[PBEsol] NbPbRh [F4̄3m]: volume = 19.9 Å³/atom
[PET-MAD-S 1.6 (machine-learned potential)] CsF₄KO₂W [Cm]: bulk modulus = 18 GPa
[PBEsol] C [Fd-3m], +1.2% biaxial strain in the (110) plane: lowest optical phonon at the zone centre (negative if imaginary) = 1264 cm⁻¹, mean lattice thermal conductivity at 300 K = 2127 W/(m K), mean lattice thermal conductivity at 300 K with a single isotope of each element = 2971 W/(m K); vs measured: unstrained C (Fd-3m): thermal conductivity = 2400 W/(m K) (single crystal, 295 K)
[PBEsol] Al₂Ga₃LuP₆ [P3m1]: mean electron effective mass = 0.84 m_e
[HSE06] Ba2Cu2In [Immm] (remark: doubtful: this method may have relaxed the cell to another structure than the given one): density of states within about 0.2 eV of the Fermi level = 0.588 states/eV per atom
[r2SCAN] ZrTa2W3 [P4/mmm]: phonon-limited resistivity at 300 K = 14.9 μΩ cm
[r2SCAN] NaLiTa2S4 [P-3m1], -1.5% biaxial strain in the (0001) plane, other dimensions held (remark: without LO-TO splitting): highest zone-center phonon frequency = 445 cm-1
[WC] KSbSe2 [R-3m] (remark: doubtful: it includes the strain energy of another functional's geometry): formation energy = -0.68 eV/atom
[PET-MAD-S 1.6 (machine-learned potential)] AlCLaTi₂ [P4/mmm]: volume = 19.1 Å³/atom
[PBEsol+DMFT] MnOZr₃ [Pm3̄m], -1% uniaxial strain parallel to [110]: calculated band gap = 0.00 eV
[PBEsol] Ag₃CaGa₂ [Cmmm], +2% equibiaxial strain in (001), other strain components zero: lowest optical phonon at the zone centre (negative if imaginary) = 49.34 cm⁻¹
[r2SCAN] Ag₃AuS₂ [R32]: formation energy = -0.12 eV/atom
[mBJ] Mg4Si3GeN8 [P1], +2.4% uniaxial strain along [010]: calculated smallest direct gap = 5.249 eV
[PET-OMat-S (machine-learned potential)] hcp Ir, +3.6% equibiaxial strain in (112̄0), other strain components zero: energy relative to the unstrained cell = 79.04 meV/atom, mean in-plane stress, positive in tension = 22.12 GPa
[PET-OMat-S (machine-learned potential)] Ba3Mn2S6 [I4/mmm]: volume = 25.7 Å³/atom
[rMS-RPBEl] Hf₃ScZr₂ [P6̄2m]: formation energy = -0.01 eV/atom
[r2SCAN+SOC] Nb₄V [R3̄m], in the VMo₄ lattice: density of states within about 0.2 eV of the Fermi level = 1.373 states/eV per atom
[r2SCAN] C15 Cr₂Ti, (001) in-plane biaxial strain of +1.5% (remark: without LO-TO splitting): highest zone-center phonon frequency = 399 cm-1
[vdW-DF2] Ba₂BiO₆Os [R3̄] (remark: not the ground state): net magnetic moment = 0.30 μB/atom
[PBEsol] KRhSe₂ [R3m], +3% equibiaxial strain in (0001), other strain components zero: energy relative to the unstrained cell = 18.89 meV/atom, mean in-plane stress, positive in tension = 4.215 GPa
[r2SCAN] HfSeTe [F4̄3m]: longitudinal speed of sound in a polycrystal = 3.045 km/s, transverse speed of sound in a polycrystal = 1.762 km/s, elastic Debye temperature = 189.0 K
[PET-OMat-S (machine-learned potential)] vacancy-ordered double perovskite Br₆Cs₂Zr: formation energy = -1.84 eV/atom; vs measured: formation enthalpy = -1665 kJ/mol, or -1.917 eV/atom (298 K)
[PBEsol] HgMg₄O₅ [I4/m]: mean electron effective mass = 0.28 m_e
[r2SCAN] AlAs₃GaIn₂Sb [Cm]: volume = 27.1 Å³/atom
[PET-OMAD-S (machine-learned potential)] HfN₂TiZr [R3m]: shear modulus (Hill average) = 101.5 GPa, Young's modulus (Hill average) = 259.1 GPa, elastic constant C11 = 354.1 GPa, elastic constant C12 = 98.50 GPa, elastic constant C13 = 124.6 GPa, elastic constant C33 = 335.3 GPa
[LDA] AuNi5Sn2 [I4/mmm]: calculated band gap = 0.00 eV
[MACE-MPA-0 (machine-learned potential)] Al₅CuY [P4/mmm]: bulk modulus = 80 GPa
[PBEsol] PdTa₃ [Pm3̄n]: formation energy = -0.18 eV/atom
[optB88-vdW] Ag2Sn [Cmcm]: density of states within about 0.2 eV of the Fermi level = 0.261 states/eV per atom
[MACE-MPA-0 (machine-learned potential)] Pb₅SrTe₆ [C2/m]: bulk modulus = 37 GPa
[HSE06] NO₂SbSr [Ima2]: lowest optical phonon at the zone centre (negative if imaginary) = -44.03 cm⁻¹
[N12] BCaCu [P6̄m2] (remark: doubtful: it relaxed to a cell whose proportions differ from the given one's by over 8%; without LO-TO splitting): highest zone-center phonon frequency = 411 cm-1